Calculated properties

DFT-r2SCAN run on Zr4ZnC2Sb in P-6m2 finished: density of states N(E) averaged over approximately E_F ± 0.2 eV = 0.523 states/eV per atom
vdW-DF2 run on Sc4C2SbTe in P-6m2 finished: density of states N(E) averaged over approximately E_F ± 0.2 eV = 0.353 states/eV per atom
r2SCAN+rVV10 run on Cs2SrMnBr6 in Fm-3m (remark: doubtful) finished: average electron effective mass = 1.57 m_0
DFT-HSE06 run on BaSe3 (barium triselenide) in Pc (remark: doubtful: it relaxed to a cell whose proportions differ from the given one's by over 8%) finished: computed smallest direct gap = 1.656 eV, hole effective mass (harmonic mean over directions) = 0.802 m_0; vs measured: BaSe3 (P-421m): smallest direct gap = 1.7 eV (powder, optical absorption edge)
DFT-PBEsol run on Hf2GeN4 in I-42d, uniaxial [001] strain of -2.4% finished: frequency of the lowest Γ-point optical mode (negative values denote imaginary frequencies) = 75.88 1/cm, ⟨ε_∞⟩ = 7.887, mean long-wavelength refractive index = 2.808, birefringence Δn (n_e − n_o) = 0.093
DFT-r2SCAN run on MgSn2O5 in Cmcm finished: crystallographic density D_x = 5.463 g cm⁻³, avg. NN distance r_NN = 2.013 angstrom, a-axis length = 3.941 angstrom, lattice constant b = 10.32 angstrom, lattice constant c = 10.21 angstrom, d_avg (Sn site to first-shell neighbours) = 1.994 angstrom
optPBE-vdW run on Mo2PtNi in I4/mmm finished: enthalpy of formation = -0.14 eV atom⁻¹
DFT-PBEsol run on Ca4AsTe2Cl in I4/mmm finished: average volume per atom = 28.9 Å^3/atom
PET-OMat-S (machine-learned potential) run on La3CuN in P4/mmm finished: B_0 = 58 GPa
WC run on HfO2 (hafnium oxide) in Pca2_1, at a pressure of 10 GPa finished: computed smallest direct gap = 4.595 eV; vs measured: HfO2 (monoclinic, P21/c) at ambient pressure: smallest direct gap = 5.61 eV (powder, 300 K, diffuse reflectance)
SevenNet-0 (machine-learned potential) run on AgCuCdSiSe4 in I-4, uniaxial [110] strain of +1.2% finished: average volume per atom = 24.8 Å^3/atom
DFT-PBEsol run on VFeCoSn in F-43m finished: density of states N(E) averaged over approximately E_F ± 0.2 eV = 0.578 states/eV per atom, avg. Fermi velocity v_F = 1.803 10⁵ m/s, spin polarisation near the Fermi level = 79.78 %, Voigt–Reuss–Hill shear modulus = 62.47 GPa, polycrystalline Young's modulus (Hill) = 170.1 GPa, elastic stiffness constant C11 = 259.6 GPa
SevenNet-l3i5 (machine-learned potential) run on In2Si in I4/mcm (remark: doubtful: it relaxed to a cell whose proportions differ from the given one's by over 8%) finished: B_0 = 54 GPa
DFT-r2SCAN run on GaAlB2P4 in Amm2, in the unit cell of GaAlB2As4 (remark: without LO-TO splitting) finished: top zone-centre optical mode = 599 1/cm
DFT-r2SCAN run on Pt2Ni3 in R-3m finished: magnetic moment = 0.61 μB/atom
PET-OMat-S+D3(BJ) (machine-learned potential) run on grumiplucite (HgBi2S4) finished: average volume per atom = 24.9 Å^3/atom; vs measured: volume = 25.32 Å³/atom (diffraction)
DFT-PBEsol run on Lu2Cu2S2TeSe in Cm (remark: without LO-TO splitting) finished: top zone-centre optical mode = 292 1/cm
DFT-PBEsol run on ScCu2GaO4 in P-3m1 (remark: without LO-TO splitting) finished: top zone-centre optical mode = 744 1/cm
DFT (LDA) run on ordered GaP0.75Sb0.25 in Amm2 finished: average volume per atom = 21.6 Å^3/atom
r2SCAN+D3(BJ) run on As2S3 (arsenic trisulfide) in Pmn2_1 finished: average volume per atom = 26.3 Å^3/atom; vs measured: As2S3 (P21/c): volume = 23.38 Å³/atom (diffraction)
DFT-r2SCAN run on Ba2SrCd2 in P-3m1, on the lattice of Ba2SrIn2 finished: ρ(300 K) = 94.9 micro-ohm cm
DFT-HSE06 run on CaSiP2 in I-42d finished: computed E_gap = 2.08 eV
PET-OMat-S (machine-learned potential) run on Hf4TeSe3 in C2 finished: average volume per atom = 20.6 Å^3/atom
MACE-MPA-0+D3(BJ) (machine-learned potential) run on BiSBr (bismuth sulfobromide) in P2_1/m finished: average volume per atom = 30.4 Å^3/atom; vs measured: BiSBr (Pnma): volume = 26.00 Å³/atom (diffraction)
DFT-HSE06 run on KNbO3 (potassium niobate) in P4mm finished: a-axis length = 3.954 angstrom, lattice constant c = 4.150 angstrom, crystallographic density D_x = 4.607 g cm⁻³, avg. NN distance r_NN = 2.076 angstrom, longest O bond length in the first coordination shell = 1.988 angstrom; vs measured: a = 3.997, c = 4.064 Å (tetragonal, phase above 224 C); KNbO3 (Amm2): density = 4.64 g/cm³ (298 K)
DFT-PBEsol run on CrB-type YGe, (001) biaxial strain, ε = -0.8% finished: average volume per atom = 21.8 Å^3/atom
DFT (LDA) run on chalcopyrite ZnSiSb2 finished: computed E_gap = 0.51 eV
PET-OMat-S (machine-learned potential) run on LiNi7 in Fm-3m, on the lattice of PtNi7 (remark: without LO-TO splitting) finished: top zone-centre optical mode = 435 1/cm
AFQMC run on SO2 in Ama2 finished: energy of cohesion = 3.710 eV atom⁻¹
EAM (force field) run on PtPdAg4 in Pmmm finished: frequency of the lowest Γ-point optical mode (negative values denote imaginary frequencies) = 52.87 1/cm
DFT (LDA) run on HfRh4Zn2Ga in P4/mmm finished: average volume per atom = 13.7 Å^3/atom
DFT-r2SCAN run on Y2Ga2Se in R-3m finished: average volume per atom = 22.3 Å^3/atom